DFT results

r2SCAN+D4 run on MgCd2Zn3S6 (P3m1, trigonal) finished: theoretical largest energy gap near the Fermi level = 1.976 eV, theoretical E_LUMO − E_HOMO = 1.976 eV
HSE06 run on Sc2CdSnO6 (R3, rhombohedral), Ti(Sc) (site 2 of 2), 1 out of 8 finished: theoretical largest energy gap near the Fermi level = 2.951 eV, theoretical E_LUMO − E_HOMO = 1.269 eV, net spin magnetic moment per cell = 1 Bohr magnetons, largest on-site spin moment = 0.887 Bohr magnetons
PBEsol run on tetragonal copper cadmium germanium selenide, Zn(Cu), 1 out of 8 finished: theoretical largest energy gap near the Fermi level = 0.408 eV, theoretical E_LUMO − E_HOMO = 0.000 eV; vs expt.: undoped Cu2CdGeSe4 (stannite, I-42m): band gap 1.29 eV (300 K, indirect)
HSE06 run on CsScS2 (R-3m, rhombohedral), Pb(Sc), 1 out of 7 finished: theoretical largest energy gap near the Fermi level = 1.629 eV, theoretical E_LUMO − E_HOMO = 0.508 eV, net spin magnetic moment per cell = 1 Bohr magnetons, largest on-site spin moment = 0.167 Bohr magnetons
HSE06 run on TlZnCl3 (C2/m), neutral Zn vacancy, 30-atom cell finished: theoretical largest energy gap near the Fermi level = 3.455 eV, theoretical E_LUMO − E_HOMO = 0.979 eV, net spin magnetic moment per cell = 2 Bohr magnetons, largest on-site spin moment = 0.332 Bohr magnetons
HSE06 run on Cu3VS4 (I-42m, tetragonal) (remark: doubtful: the run may have ended in a false, metastable or unconverged electronic or spin state) finished: theoretical largest energy gap near the Fermi level = 0.853 eV, theoretical E_LUMO − E_HOMO = 0.853 eV; vs expt.: Cu3VS4 (P-43m): optical gap 1.3 eV (at an unstated temperature, by infrared absorption)
evGW@r2SCAN run on zinc-blende InP (F-43m) (remark: doubtful: differences from other cells or methods may come from unequal k-meshes, smearings or other settings) finished: theoretical largest energy gap near the Fermi level = 1.179 eV, theoretical E_LUMO − E_HOMO = 1.179 eV; vs expt.: band gap 1.34 eV (zinc blende, 300 K)
HSE06 run on potassium hexabromotellurate(IV) (P21/c, monoclinic) finished: theoretical largest energy gap near the Fermi level = 3.065 eV, theoretical E_LUMO − E_HOMO = 3.065 eV; vs expt.: optical gap 2.17 eV (optical)